DFT results

We ran r2SCAN+D3(BJ) on rhombohedral ordered InP<sub>0.25</sub>Sb<sub>0.75</sub> [No. 160] and found that its calculated band gap is 0.0 eV.

When the (1 0 0) surface plane of orthorhombic Mg<sub>3</sub>SSe<sub>2</sub> [No. 71] (7.6 Å thick) is calculated with HSEsol, the calculated band gap is 2.4 eV.

When the (1 0 0) surface plane of trirutile nickel antimonate (7.0 Å thick) is calculated with HISS, the calculated band gap is 3.6 eV. In experiments on NiSb2O6 (tetragonal trirutile, P42/mnm), the band gap is 3.2 eV (powder, nanostructure, UV-vis absorption).

We ran HSE on monoclinic Pb<sub>3</sub>SnSe<sub>4</sub> (lead tin selenide) [No. 12] and found that its calculated band gap is 0.5 eV.

When orthorhombic ordered In<sub>0.6</sub>Al<sub>0.4</sub>P<sub>0.8</sub>As<sub>0.2</sub> [No. 44] is calculated with HSE, the calculated band gap is 1.9 eV.

We ran rVV10 on a sheet of CaSn2Br6 [C2/m] (3 layers) and found that its calculated band gap is 2.3 eV.

When the (1 1 0) surface plane of orthorhombic Rb<sub>2</sub>Pt<sub>3</sub>S<sub>4</sub> (rubidium platinum sulfide) [No. 69] (8.3 Å thick) is calculated with HISS+SOC, the calculated band gap is 0.0 eV.

When the (1 1 0) surface plane of tetragonal intermetallic CoPtNi<sub>3</sub>Al<sub>3</sub> [No. 99] (8.0 Å thick) is calculated with r²SCAN, the calculated band gap is 0.0 eV.